Simulation summary

Within r2SCAN, an aluminum atom occupying a silicon lattice site (Al_Si) in tetragonal HfVSi (P4/nmm, No. 129) (substituted fraction x = 1/8) is found to have a cell parameter a of 3.653 Å, a cell length c of 7.175 Å, a ⟨dNN⟩ (dopant site, 9-fold coordination) of 2.681 Å and a per-atom volume change ΔV/V0 of 0.914 %.
hexagonal ordered W0.5Mo0.5N (P63/mmc, No. 194) was studied in PBEsol, where its cell parameter a equals 2.840 Å and its cell length c equals 11.39 Å.
An indium atom occupying a lead lattice site (InPb) in hexagonal TaPbS2 (P63/mmc, No. 194) (substituted fraction x = 1/8) was studied in LDA, where its cell parameter a equals 3.299 Å, its cell length c equals 17.62 Å, its ⟨dNN⟩ (dopant site, 2-fold coordination) equals 2.854 Å and its per-atom volume change ΔV/V0 equals -0.314 %.
Zn2Te3O8 (C2/c) was studied in PBEsol, where its cell parameter a equals 12.57 Å, its unit-cell edge length b equals 5.209 Å, its cell length c equals 11.68 Å, its crystal density equals 5.648 g cm⁻³, its average nearest-neighbour interatomic distance equals 1.939 Å and its angle β between the conventional lattice vectors a and c equals 99.38 deg. Experiment gives it a = 12.681, b = 5.2, c = 11.786 Å (single crystal, single-crystal X-ray diffraction, on the paper's own axes).
Within PBE, In2AlN3 (Cmc21) is found to have a cell parameter a of 10.28 Å, a unit-cell edge length b of 5.918 Å, a cell length c of 5.496 Å, a crystal density of 5.933 g cm⁻³, an average nearest-neighbour interatomic distance of 1.998 Å and a shortest interatomic contact of 1.907 Å.
Within PBEsol, rhombohedral HfSiC2 (R3m, No. 160) is found to have a cell parameter a of 3.287 Å, a cell length c of 16.72 Å, a crystal density of 7.345 g cm⁻³, an average nearest-neighbour interatomic distance of 1.967 Å and a shortest interatomic contact of 1.893 Å.
Within PBEsol, 2H-Au is found to have a cell parameter a of 2.865 Å, a cell length c of 4.810 Å, a crystal density of 19.13 g cm⁻³, an average nearest-neighbour interatomic distance of 2.865 Å and a shortest interatomic contact of 2.865 Å. Experimentally, it has a = 2.9, c = 4.88 Å (diffraction). Experimentally, Au (native gold, Fm-3m) has a density of 19.3 g/cm³.
Within PBE, a sulfur atom occupying a chlorine lattice site (SCl) (next to 4 Bi, 4 Cl, 4 F and 1 Na) in tetragonal NaBiF2Cl2 (P4mm, No. 99) (substituted fraction x = 1/8) is found to have a cell parameter a of 3.999 Å, a cell length c of 6.892 Å, a ⟨dNN⟩ (dopant site, 13-fold coordination) of 3.118 Å and a per-atom volume change ΔV/V0 of 0.206 %.
Within PBE, CdO (Fm-3m) is found to have a cell parameter a of 4.783 Å. In experiments on it, a = 4.7 Å.
Cl substituting for S in HfSSe (P21/m) (1 in 8) was studied in r2SCAN+D3(BJ), where its cell parameter a equals 6.116 Å, its unit-cell edge length b equals 3.673 Å, its cell length c equals 6.344 Å, its ⟨dNN⟩ (dopant site, 3-fold coordination) equals 2.680 Å and its per-atom volume change ΔV/V0 equals -0.196 %.
tetragonal Cs2PbCdCl6 (P4/mmm, No. 123) was studied in PBE, where its cell parameter a equals 7.772 Å, its cell length c equals 5.598 Å, its crystal density equals 3.920 g cm⁻³, its average nearest-neighbour interatomic distance equals 2.931 Å and its mean nearest-neighbour (NN) distance of chlorine for a coordination number of 2 equals 2.765 Å.
An aluminum atom occupying a zinc lattice site (AlZn) (site 1 of 3) in monoclinic BeCd4Zn3Te8 (Pm, No. 6) (substituted fraction x = 1/6) was studied in LDA, where its cell parameter a equals 7.621 Å, its unit-cell edge length b equals 4.326 Å, its cell length c equals 14.23 Å, its ⟨dNN⟩ (dopant site, 4-fold coordination) equals 2.664 Å and its per-atom volume change ΔV/V0 equals 0.963 %.
tetragonal Re2RuB2 (P4/mbm, No. 127) was studied in r2SCAN, where its cell parameter a equals 5.455 Å and its cell length c equals 3.633 Å.
A lithium atom occupying a zinc lattice site (LiZn) (4-fold site) in rhombohedral NaZn4As3 (R-3m, No. 166) (25% Li doping) was studied in PBEsol, where its cell parameter a equals 4.069 Å, its ⟨dNN⟩ (dopant site, 4-fold coordination) equals 2.535 Å and its per-atom volume change ΔV/V0 equals -2.509 %.
Within PBEsol, a mercury atom occupying an aluminum lattice site (HgAl) (next to 2 Ag, 6 Al and 4 Ta) in tetragonal Ta2AgAl5 (P4/mmm, No. 123) (substituted fraction x = 1/20) is found to have a cell parameter a of 3.894 Å, a cell length c of 8.598 Å, a ⟨dNN⟩ (dopant site, 12-fold coordination) of 2.890 Å and a per-atom volume change ΔV/V0 of 0.944 %.
NaCl-type YbS was studied in r2SCAN (remark: doubtful), where its cell parameter a equals 5.557 Å, its average nearest-neighbour interatomic distance equals 2.779 Å and its shortest interatomic contact equals 2.779 Å. When YbS (Fm-3m) is measured, a = 5.696 Å (cubic).
Within PBEsol, a chlorine atom occupying an oxygen lattice site (ClO) (site 1 of 3) in orthorhombic ZnSe2O5 (Pbcn, No. 60) (substituted fraction x = 1/20) is found to have a cell parameter a of 6.779 Å, a unit-cell edge length b of 10.41 Å, a cell length c of 6.301 Å, a ⟨dNN⟩ (dopant site, 2-fold coordination) of 2.535 Å and a per-atom volume change ΔV/V0 of 4.052 %.
Within PBEsol, A-type Y2O3 (P-3m1, No. 164) is found to have a cell parameter a of 3.637 Å, a cell length c of 5.783 Å, a crystal density of 5.660 g cm⁻³, an average nearest-neighbour interatomic distance of 2.257 Å and a shortest interatomic contact of 2.185 Å. When Y2O3 (cubic, Ia-3) is measured, the density is 5.03 g/cm³ (theoretical density).
Within PBEsol, baddeleyite-type HfO2 is found to have a cell parameter a of 5.099 Å, a unit-cell edge length b of 5.174 Å and a cell length c of 5.265 Å. In experiments on it, a = 5.117, b = 5.175, c = 5.291 Å (on the paper's own axes).
Within PBE+D3(BJ), monoclinic CaCdBr4 (C2/m, No. 12) is found to have a cell parameter a of 12.81 Å, a unit-cell edge length b of 4.104 Å, a cell length c of 7.079 Å, a crystal density of 4.288 g cm⁻³, an average nearest-neighbour interatomic distance of 2.821 Å and an angle β between the conventional lattice vectors a and c of 100.7 deg.
La2ScLuO6 (Pm) was studied in PBE, where its cell parameter a equals 6.136 Å, its unit-cell edge length b equals 3.876 Å, its cell length c equals 6.205 Å, its crystal density equals 6.712 g cm⁻³, its average nearest-neighbour interatomic distance equals 2.185 Å and its mean nearest-neighbour (NN) distance of scandium for a coordination number of 4 equals 2.033 Å.
Within r2SCAN+D3(BJ), hexagonal ordered W0.25Mo0.75Se2 (P-6m2, No. 187) is found to have a cell parameter a of 3.302 Å and a cell length c of 26.07 Å.
Within LDA, Be3Cu (C2/m) is found to have a cell parameter a of 7.855 Å, a unit-cell edge length b of 2.663 Å, a cell length c of 7.111 Å, a crystal density of 4.471 g cm⁻³, an average nearest-neighbour interatomic distance of 2.192 Å and an angle β between the conventional lattice vectors a and c of 115.2 deg.
Within r2SCAN, an antimony atom occupying a tin lattice site (SbSn) in tetragonal Sn2CGe (P-4m2, No. 115) (substituted fraction x = 1/16) is found to have a cell parameter a of 3.946 Å, a cell length c of 5.645 Å, a ⟨dNN⟩ (dopant site, 4-fold coordination) of 2.444 Å and a per-atom volume change ΔV/V0 of 0.434 %.